At the HSE12s level, La$_2$RhSn$_4$ in Amm2 shows a calculated E$_{gap}$ of 0.00 eV. At the DFT (PBEsol) level, the (010) surface plane of cadmium germanium nitride (CdGeN$_2$) in Pna2$_1$ (3.4 Å thin film) shows a valence band maximum below the vacuum level of 5.73 eV. According to BEEF-vdW, K$_2$TlVSe$_4$ in I-42m has an electron effective mass of 1.21 m0. At the r2SCAN meta-GGA level, a Sn-on-Sb substitution (Sn(Sb)) (site 2 of 2) in monoclinic RbKSb2S4 in C2 (sublattice concentration 1/8) shows a net magnetic moment of the simulation cell (spin only) of 1 Bohr magnetons and a max. atomic spin moment m$_s$ of 0.177 Bohr magnetons. According to MACE-MPA-0 (machine-learned potential), the (110) surface plane of MoIr in P4/mmm (9.7 Å thin film) has a surface energy γ of 3.15 J/m2. At the PET-OMAD-S (machine-learned potential) level, Ta5Te2 in I4/mmm (remark: doubtful: it includes the strain energy of another functional's geometry) shows a formation enthalpy of -0.20 eV atom⁻¹. According to HSEsol, the (110) surface plane of W$_3$Cr$_2$ in P4/mmm (8.6 Å thin film) (remark: doubtful: it includes the strain energy of another functional's geometry) has a surface energy γ of 4.04 J/m2. According to DFT (PBEsol), Hg6 S1 Se4 Te1 in Cm has a calculated E$_{gap}$ of 0.00 eV. According to HSE06 hybrid DFT, LuCu2O4 in I41/a has a max. atomic spin moment m$_s$ of 0.457 Bohr magnetons. According to PBEsol+DMFT, ScTiRu$_6$B in F-43m has a largest lasting magnetic moment of any d shell in the paramagnetic regime of 0.154 Bohr magnetons, a highest instantaneous on-site magnetic moment of the d electrons of 1.566 Bohr magnetons and a QP mass enhancement of 1.187. According to DFT (PBEsol), PdNi$_4$ in I4/mmm has a DOS within ~0.2 eV of E$_F$ of 1.649 states/eV per atom, a spin polarisation near the Fermi level of -76.67 %, a polycrystalline shear modulus in the Voigt-Reuss-Hill approximation of 94.11 GPa, an E$_{Hill}$ of 247.3 GPa, a C11 of 361.2 GPa and a C12 of 122.3 GPa. According to DFT (PBEsol), Al substituting for Ge (site 1 of 2) in ZrTiGe2O8 in P2 (1 in 4) has a substitution energy E$_{sub}$ of -1.46 eV. At the BEEF-vdW level, LaNi$_2$In in P6$_3$/mmc shows a DOS within ~0.4 eV of E$_F$ of 0.742 states/eV per atom. At the DFT (PBEsol) level, FeCo$_2$Pd$_2$ in Cm shows a mean atomic volume of 12.5 Å^3/atom. According to r2SCAN meta-GGA, the (11-20) surface of BaSrPt2Ga2 in P-3m1 (10.9 Å film) has a DOS within ~0.2 eV of E$_F$ of 0.517 states/eV per atom. At the r2SCAN meta-GGA level, Fe$_{13}$Co$_2$Ni in P4/mmm shows an a-axis lattice constant of 5.698 angstrom and a unit cell dimension c of 5.693 angstrom. According to HSE06 hybrid DFT, the (010) surface plane of Pb$_4$SnSe$_4$Te in Cm (4.3 Å thin film) has a calculated E$_{gap}$ of 1.84 eV. Experimentally, bulk Pb4SnSe4Te (alloy, Fm-3m) has a band gap of 0.14 eV (300 K, handbook value). According to r2SCAN+D4, Ga$_4$Se$_3$S in Cm has a reciprocal of the direction-averaged inverse hole effective mass of 0.360 m0. At the PET-MAD-S 1.6 (machine-learned potential) level, the (100) surface plane of SnSe$_3$ in P2$_1$/m (5.6 Å thin film) shows a surface energy γ of 0.10 J/m2. At the r2SCAN meta-GGA level, Ag$_2$Cu in P4/mmm shows an a-axis lattice constant of 2.841 angstrom and a unit cell dimension c of 11.41 angstrom. At the HSE06 hybrid DFT level, the (11-20) surface of CaMgAu4In2 in R-3m (7.1 Å film) (remark: doubtful: it includes the strain energy of another functional's geometry) shows a surface energy γ of 0.74 J/m2. At the DFT (PBEsol) level, the point defect As$_{\mathrm{Se}}$ in RbAg$_3$Se$_2$ in P-3m1 (1 out of 12) (remark: doubtful: the moment doesn't fit the electron count, so bands are partly filled on this k-mesh) shows a net magnetic moment of the simulation cell (spin only) of 0.559 Bohr magnetons and a max. atomic spin moment m$_s$ of 0.124 Bohr magnetons. According to r2SCAN+D3(BJ), the (11-20) surface plane of Nb$_2$V$_2$CN$_3$ in P3m1 (7.2 Å thin film) (remark: doubtful) has a work function φ of 3.88 eV. At the r2SCAN+rVV10 level, RhNiSi$_2$ in P4mm shows a DOS within ~0.4 eV of E$_F$ of 0.364 states/eV per atom.